Computed values

formula & space group & system & experimental value & method & remark & calculated electronic band gap [eV] \\
\hline
Pb2TiSnO6 & P4/mmm & - & - & DFT (LDA) & - & 1.73 \\
zinc-blende AlAs & F-43m & biaxial ε∥ = -2%, (001) plane & unstrained AlAs (F-43m): band gap = 2.16 eV & DFT-PBE & - & 1.33 \\
Ru4GeSi3 & R3 & +3% (0001) biaxial strain, out-of-plane dimension fixed & - & DFT-PBEsol & doubtful: the gap is so narrow that the bands may be crossed or inverted & 0.12 \\
SbFeO2F2 & C2/c & - & - & HSE03 & - & 2.01 \\
CsMgF3 & Pm-3m & - & - & hybrid DFT (HSE06) & - & 9.00 \\
Sr2NiTeO6 & I4/m & - & Sr2NiTeO6 (C2/m): band gap = 3.71 eV (powder, 298 K, diffuse reflectance) & DFT-PBE & not the ground state & 0.55 \\
wurtzite MgO & P63mc & [11-20]–[1-100] shear strain: +3% & unstrained MgO (rocksalt, Fm-3m): band gap = 7.77 eV (300 K) & GW (G0W0@PBEsol) & - & 5.71 \\
TiSSe & - & atomically thin sheet, constrained to the SnSSe lattice & - & hybrid DFT (HSE06) & - & 1.13 \\
stannite Cu2HgGeS4 & - & biaxial ε∥ = +2.25%, (001) plane & unstrained Cu2HgGeS4 (high-temperature orthorhombic, Pmn21): band gap = 1.6 eV & HSE03 & - & 0.69 \\
SiO2 & P6222 & [0001]–[11-20] shear strain: +3.6% & unstrained SiO2 (amorphous): band gap = 8.9 eV (approximate) & HSE06@PBE & - & 7.41 \\
B1 LaAs & - & biaxial ε∥ = +3%, (001) plane & - & r2SCAN+D3(BJ) & doubtful: so small a gap may close between the k-points & 0.07 \\
Ti3NbSi2Ge2 & Pmmm & at 4 GPa & - & DFT-PBEsol & - & 0.00 \\
wurtzite AlN & - & - & band gap = 6.2 eV (wurtzite, 300 K, direct) & revPBE+D3(BJ) & - & 4.12 \\
VNbO4 & P21 & - & - & r2SCAN+D3(BJ)-ATM & doubtful: the gap is so narrow that the bands may be crossed or inverted & 0.03 \\
Ba4SrZr5O15 & Cmmm & - & - & r2SCAN0 & - & 5.81 \\
Li4Zn4AsP3 & P-43m & - & - & DFT-PBEsol & - & 0.94 \\
AgLi3H8N4 & I-4 & biaxial ε∥ = +3%, (001) plane & - & HSE06@PBE & - & 3.19 \\
CuZnS2 & P3m1 & - & - & DFT-PBEsol & - & 0.00 \\
Al4N3F3 & C2 & +2% (001) biaxial strain, out-of-plane dimension fixed & - & HSE06@PBE & - & 4.05 \\
CaFe2S4 & I41/amd & at 6 GPa & - & revPBE & - & 0.00 \\
MnFePt6 & I4/mmm & - & - & DFT (r2SCAN) & - & 0.00 \\
SnSi5 & Amm2 & - & - & RPBE & - & 0.00 \\
WTi3Se2Te6 & P3m1 & - & - & DFT (LDA) & - & 0.00 \\
Re2S3Se & P3m1 & at 1.5 GPa & - & r2SCAN+D3(BJ) & - & 0.00 \\
Ni6BSi2 & P-62m & [1-100]–[11-20] shear strain: +0.75% & - & DFT-PBE & - & 0.00 \\
WSe2 & Pa-3 & - & WSe2 (2H): band gap = 1.2 eV (indirect, bulk, approximate) & GFN1-xTB (tight binding) & - & 0.00 \\
CSi7 & Pm & - & - & DFT-PBE & - & 0.00 \\
K2NiAs2 & Cmcm & - & - & hybrid DFT (HSE06) & doubtful: the step to a band edge, which was taken from another method's bands, may not hold here & 1.39 \\
K4ScTaCl12 & R-3m & - & - & hybrid DFT (HSE06) & - & 2.77 \\
Al6N5As & R32 & at 4.5 GPa & - & GLLB-SC & - & 1.85 \\
YInN2 & P4/mmm & biaxial ε∥ = +1%, (001) plane & - & DFT-PBE & - & 0.00 \\
CdI2-type SnSe2 & - & - & band gap = 1.0 eV (n-type) & GW (G0W0@LDA) & - & 0.68 \\